DFT results

| crystal | symmetry | functional | remark | result | lab value |
|---|---|---|---|---|---|
| wurtz-kesterite SnZnLi₂Se₄ | - | HSE06+D3 | - | theoretical lowest direct bandgap 2.70 eV | band gap = 2.0 eV (powder, diffuse reflectance) |
| RuSe2 | Pa-3 | LAK | - | mean atomic volume 19 Å3/atom | volume = 17.41 Å³/atom (diffraction) |
| Cu₃Ba₂NaS₅ | C2/m, no. 12 | PBE+D3 | - | theoretical lowest direct bandgap 0.76 eV | - |
| rhombohedral BiI3 | R-3 | PBE0 | - | theoretical lowest direct bandgap 3.94 eV | smallest direct gap = 1.96 eV (single crystal, spectroscopic ellipsometry) |
| Cs₂CO₃ (cesium carbonate) | P2₁/c, no. 14 | HSE06+D3 | - | theoretical lowest direct bandgap 5.22 eV | - |
| cubic Laves phase Pt₂Ho | - | r2SCAN+D4 | - | a 7.594 Å | a = 7.586 Å (diffraction) |
| Ti₄AlN₃ | P6₃/mmc, no. 194 | OFR2 | the same as without the splitting, since it is a metal in OFR2 | frequency of the highest optical mode at Γ with LO–TO splitting 614 1/cm | - |
| Pd2HfIn | Fm-3m | rVV10 | - | magnetic moment per atom 0.0 μ_B/atom | - |